| Crystal | Space group | System | experimental value | Functional | Atomic volume [Å3/atom] |
|---|---|---|---|---|---|
| Nb5Si3 | I4/mcm | +2% biaxial strain in the (001) plane | unstrained Nb5Si3 (I4/mcm): volume 16.03 Å³/atom (diffraction) | DFT-PBEsol | 16.2 |
| ordered Hf0.5Zr0.5O2 | P21 | - | - | PET-OMAD-S (machine-learned potential) | 11.5 |